HgZnS2 in P63mc by PET-OMAD-S (machine-learned potential) => Hill shear modulus 22.92 GPa, VRH-averaged elastic modulus E 61.55 GPa, C11 90.98 GPa, C12 50.21 GPa, C13 46.12 GPa, C33 125.5 GPa
HfSiO4 in No. 65 by PBEsol => Hill shear modulus 138.0 GPa, VRH-averaged elastic modulus E 351.7 GPa [experimental value: HfSiO4 (I41/amd): Young's modulus = 297 GPa (powder, nanoindentation)]